Simulation summary

At the revPBE+D3 level, farringtonite Mg3(PO4)2 (space group P21/c) shows a unit-cell parameter a of 5.120 angstrom, a length of lattice vector b of 8.239 angstrom, a c-axis length of 8.864 angstrom and a β of 121.84 degrees. Measurements on it find a = 10.215, b = 4.739, c = 5.907 Å (chopinite (Mg-sarcopside), Mg3(PO4)2-II, 298 K, P21/a setting, powder XRD, on the paper's own axes).
At the revPBE level, PdCrO2 (space group R-3m) (remark: in its own antiferromagnetic order) shows a magnetic moment per atom of 0.0 μB per atom.
At the HSE06 level, wurtzite BeO (space group P6₃mc) shows a computed bandgap of 9.6 eV. Experimentally, it has a band gap of 10.6 eV.
At the AM05 level, AlI3 (space group P21/c) (remark: it relaxed far from the starting structure) shows a computed bandgap of 3.5 eV.
According to SCAN, ThCr2Si2-type BaPd2As2 (space group I4/mmm) has a unit-cell parameter a of 4.405 angstrom and a c-axis length of 11.376 angstrom. Measurements on it find a = 4.489, c = 10.322 Å (ThCr2Si2-type tetragonal, single crystal, 300 K, powder X-ray diffraction).
According to optB88-vdW, Pd₂Ga (space group Pnma) has a formation energy of -0.6 eV per atom. Measurements on it find a formation enthalpy of -193 kJ/mol, or -0.667 eV per atom (give or take 0.021, by high-temperature direct synthesis calorimetry).
According to r2SCAN+D4, hcp Sc (space group P63/mmc) has a unit-cell parameter a of 3.277 angstrom and a c-axis length of 5.316 angstrom. As measured, Sc (P63/mmc) has a = 3.31, c = 5.26 Å (hcp, 298 K).
At the B3LYP level, orthorhombic perovskite LaGaO₃ shows a static dielectric constant ε_0 of 28. Measurements on LaGaO3 (Pnma) find a static permittivity of 25 (distorted perovskite).
According to PBE, Rb₃Ti₃O(PO₄)₃(P₂O₇) (space group Pca2₁) has a volume of 14 A^3/atom.
At the SCAN level, PbHfO3 (space group Pbam) shows a unit-cell parameter a of 5.844 angstrom, a length of lattice vector b of 11.693 angstrom and a c-axis length of 8.162 angstrom. Experiment gives PbHfO3 (Pbam) a = 5.84, b = 11.7, c = 8.19 Å (single crystal, 295 K, single-crystal X-ray diffraction, on the paper's own axes).
According to r2SCAN, rubidium-intercalated graphite (RbC₈) has a P-wave velocity of 8.99 km s⁻¹, a speed of sound (shear) of 5.42 km s⁻¹ and a Debye temperature θ_D of 354 K. Experiment gives it a Debye temperature of 361.9 K (calorimetric, low-temperature calorimetry).
At the PBE+D3 level, HoAu₂ (space group I4/mmm) shows a volume of 20 A^3/atom. When it is measured, the volume is 20.15 Å³/atom (diffraction).
At the r2SCAN level, TlSe-type TlS shows a formation energy of -0.3 eV per atom. When TlS (I4/mcm) is measured, the formation enthalpy is -52.72 kJ/mol (298 K).
At the r2SCAN0 level, Pb₂O₃ (space group P2₁/c) shows a computed minimum direct band gap of 3.25 eV.
According to PBEsol, RbAuI₃ (space group C2/m) has a formation energy of -0.7 eV per atom.
According to r2SCANh, Bi₂ZnB₂O₇ (space group Pba2) has an optical dielectric constant of 4.08.
According to PBEsol-1/2, Ba3ThSe7 (space group Imm2) (on the r2SCAN+rVV10 structure) has a computed minimum direct band gap of 1.03 eV.
At the AM05 level, CrP₄ (space group C2/c) shows a P-wave velocity of 8.39 km s⁻¹, a speed of sound (shear) of 5.20 km s⁻¹ and a Debye temperature θ_D of 692 K.
According to MS2, rhombohedral PrAlO₃ has an elastic tensor component C33 of 426 GPa, an elastic tensor component C44 of 128 GPa and an elastic tensor component C66 of 126 GPa.
According to r2SCAN+D4, BaCu₂GeS₄ (space group P3₁21) has a computed bandgap of 1.5 eV. In the lab, it shows a band gap of 2.49 eV (UV-vis diffuse reflectance).
At the PBE level, Cs₂AgBiCl₆ double perovskite (space group Fm3̄m) shows a formation energy of -1.4 eV per atom.
At the B3LYP level, ZrSe₃ (space group P2₁/m) (remark: it relaxed far from the starting structure) shows a formation energy of -1.2 eV per atom.
According to r2SCAN, Cs₃As (space group P6₃cm) has a formation energy of -0.4 eV per atom.
At the PBE level, K2Zn(CN)4 (space group Fd-3m) shows a formation energy of -0.1 eV per atom. Measurements on it find a formation enthalpy of -100 kJ/mol (298 K).
According to RPBE, Li₃NiCoMnO₆ (space group C2) has a top Γ-point phonon frequency ν_max with the long-range dipole-dipole (LO-TO) correction of 600 1/cm.
At the OFR2 level, nickelphosphide (Ni₃P) shows a unit-cell parameter a of 8.861 angstrom and a c-axis length of 4.326 angstrom. Experimentally, it has a = 8.92, c = 4.39 Å (Cr3P type).
According to B3LYP, Cs₂PdSe₈ (space group I4₁/acd) has a computed minimum direct band gap of 2.53 eV.
At the BEEF-vdW level, lakargiite (CaZrO₃) shows a unit-cell parameter a of 5.814 angstrom, a length of lattice vector b of 8.093 angstrom and a c-axis length of 5.639 angstrom. Experimentally, it has a = 5.761, b = 8.021, c = 5.594 Å (on the paper's own axes).
According to HSEsol, CoS2 (space group Pa-3) has a volume of 14 A^3/atom. As measured, it has a volume of 14.16 Å³/atom (295 K, diffraction).
At the revPBE level, K₂FeGe₃Se₈ (space group P2₁) (remark: it relaxed far from the starting structure) shows a magnetic moment per atom of 0.0 μB per atom.
According to revTPSS, monazite NdPO₄ has a volume of 12 A^3/atom. Measurements on NdPO4 (P21/c) find a volume of 12.14 Å³/atom (diffraction).
According to HSE06, LaTi2Al20 (space group Fd-3m) has a magnetic moment per atom of 0.0 μB per atom.